Compound & Space group & Case & Method & Remark & Result & experiment \\
\hline
D023 ZrAl3 & I4/mmm & (100) surface, 4.0 Å film & DFT-PBEsol & - & work function 4.01 eV & ZrAl3 (phase not stated): work function 3.31 eV (1400 K, approximate) \\
BaSnS2 & P21/c & - & PET-OMAD-S (machine-learned potential) & - & volume 28.3 Å³/atom & volume 28.57 Å³/atom (diffraction) \\
GeSi$_3$(11$\bar{2}$0) surface & P3m1 & 3.8 Å thick hydrogen-passivated film & DFT-PBEsol & - & theoretical band gap 2.87 eV & - \\
PdAu3 & I4/mmm & (100) surface, 6.1 Å film & PET-OMAD-S (machine-learned potential) & - & surface energy 1.43 J/m2 & - \\
Ca$_2$N(10$\bar{1}$1) surface & R$\bar{3}$m & 9.1 Å slab & DFT (LDA) & - & theoretical band gap 0.00 eV & - \\
Mg3SiGe2N6 & P31m & - & RPBE & - & volume 12.2 Å³/atom & - \\
Mo$_4$Se$_4$TeS$_3$ & Cm & substitutional Br impurity at the Se site (site 1 of 4), substitution level 1/8 & DFT (LDA) & doubtful: it includes the strain energy of another functional's geometry & substitution energy 0.39 eV & - \\
CdZn5S4Se2 & Cm & - & MACE-MPA-0+D3(BJ) (machine-learned potential) & - & energy of formation -0.77 eV/atom & - \\